First-principles data

According to r2SCAN+rVV10, h-BN (space group P63/mmc) (+2.4% biaxial strain in the (0001) plane) (remark: doubtful: two programs disagree under rev-vdW-DF2) has a c-axis phonon thermal conductivity κ_ph at room temperature of 11.03 W/(m·K). When unstrained BN (P63/mmc) is measured, the thermal conductivity is 4.8 W/(m K) (along c, 295 K, time-domain thermoreflectance).

According to r2SCAN, ordered Mg0.25Hg0.25Zn0.5Se (space group P3m1) (remark: doubtful) has a c-axis phonon thermal conductivity κ_ph at room temperature of 1.135 W/(m·K).

At the r2SCAN level, Cu2HgS4Si (space group I-42m) (remark: doubtful) shows a c-axis phonon thermal conductivity κ_ph at room temperature of 1.251 W/(m·K).

At the PBEsol level, CuGePS (space group R3m) (remark: doubtful) shows a c-axis phonon thermal conductivity κ_ph at room temperature of 21.59 W/(m·K).

At the r2SCAN level, CuAu-ordered GaAlN2 (space group P-4m2) (+3.38% shear strain between [100] and [001]) (remark: doubtful: two programs disagree under PBEsol) shows a c-axis phonon thermal conductivity κ_ph at room temperature of 118.7 W/(m·K).

At the PBEsol level, ordered In0.5Al1.5O3 (space group R-3) (remark: doubtful) shows a c-axis phonon thermal conductivity κ_ph at room temperature of 8.125 W/(m·K).

According to r2SCAN, ZrCuSiAs-type AsLaOZn (space group P4/nmm) (remark: doubtful: two programs disagree under PBEsol) has a c-axis phonon thermal conductivity κ_ph at room temperature of 3.508 W/(m·K).

At the r2SCAN level, NO2SrV (space group P4mm) (remark: doubtful: two programs disagree under PBEsol) shows a c-axis phonon thermal conductivity κ_ph at room temperature of 4.488 W/(m·K).

According to PBEsol, BInN2 (space group P-4m2) (+1.5% biaxial strain parallel to (110)) (remark: doubtful: two programs disagree under PBEsol) has a c-axis phonon thermal conductivity κ_ph at room temperature of 27.03 W/(m·K).

At the PBEsol level, Al2GaN3 (space group I4/mmm) (at 10 GPa) (remark: doubtful) shows a c-axis phonon thermal conductivity κ_ph at room temperature of 29.03 W/(m·K).

At the r2SCAN level, Hg2MgSe3 (space group P63mc) (remark: doubtful) shows a c-axis phonon thermal conductivity κ_ph at room temperature of 0.492 W/(m·K).

At the r2SCAN+D3(BJ) level, HfS4Sn (space group P-3m1) (1/1 SL) (remark: doubtful: two programs disagree under rVV10) shows a c-axis phonon thermal conductivity κ_ph at room temperature of 1.348 W/(m·K).

At the r2SCAN+D3(BJ) level, 1T-S2Sn (shear strain of +2.25% between the [1-100] and [0001] directions) (remark: doubtful: two programs disagree under rev-vdW-DF2) shows a c-axis phonon thermal conductivity κ_ph at room temperature of 2.127 W/(m·K). As measured, S2Sn (P-3m1) has a thermal conductivity of 3.45 W/(m K) (nanostructure, 16 nm, in the basal plane, 295 K, microfabricated thermoelectric measurement platform).

According to PBEsol, In5AlAs6 (space group P-4m2) (remark: doubtful: two programs disagree under PBEsol) has a c-axis phonon thermal conductivity κ_ph at room temperature of 10.65 W/(m·K).

According to r2SCAN+rVV10, ClSi2 (space group R-3m) (remark: doubtful: two programs disagree under rev-vdW-DF2) has a c-axis phonon thermal conductivity κ_ph at room temperature of 1.065 W/(m·K).

According to PBEsol, Al2Mg3O6 (space group R3m) (remark: doubtful) has a c-axis phonon thermal conductivity κ_ph at room temperature of 6.881 W/(m·K).

At the r2SCAN level, ordered Mg0.25Hg0.25Zn0.5Te (space group R3m) (remark: doubtful: two programs disagree under PBEsol) shows a c-axis phonon thermal conductivity κ_ph at room temperature of 0.911 W/(m·K).

At the PBEsol level, Al2BGaSb4 (space group P3m1) (remark: doubtful; metallic, and in good metals electrons carry most of the heat; the lattice part leaves out scattering by electrons, so may be too high) shows a c-axis phonon thermal conductivity κ_ph at room temperature of 10.90 W/(m·K).

According to r2SCAN, HfLiNO (space group P-6m2) has a c-axis phonon thermal conductivity κ_ph at room temperature of 59.46 W/(m·K).

At the PBEsol level, S6SeZn7 (space group R3m) (remark: doubtful) shows a c-axis phonon thermal conductivity κ_ph at room temperature of 17.94 W/(m·K).

At the r2SCAN level, PbSi7 (space group P3m1) (remark: doubtful; metallic, and in good metals electrons carry most of the heat; the lattice part leaves out scattering by electrons, so may be too high) shows a c-axis phonon thermal conductivity κ_ph at room temperature of 8.930 W/(m·K).

At the r2SCAN level, GeSi5 (space group P3m1) (remark: doubtful: two programs disagree under PBEsol) shows a c-axis phonon thermal conductivity κ_ph at room temperature of 54.07 W/(m·K).

At the r2SCAN level, Mg2CdO3 (space group P-3m1) (at 6 GPa) (remark: doubtful) shows a c-axis phonon thermal conductivity κ_ph at room temperature of 11.35 W/(m·K).

According to r2SCAN, In4AlP4Sb (space group R3m) (remark: doubtful: two programs disagree under PBEsol) has a c-axis phonon thermal conductivity κ_ph at room temperature of 6.063 W/(m·K).